{"formula": "CsPbCO3F", "sg": "P-6m2", "experimental value": "highest zone-centre phonon = 1407 cm⁻¹ (vibrational spectroscopy)", "xc": "r2SCAN meta-GGA", "remark": "has imaginary modes; without LO-TO splitting", "ω_max(Γ) [cm^-1]": 1424}
{"formula": "ScB12", "sg": "Fm-3m", "xc": "r2SCAN meta-GGA", "remark": "has imaginary modes; without LO-TO splitting", "ω_max(Γ) [cm^-1]": 1107}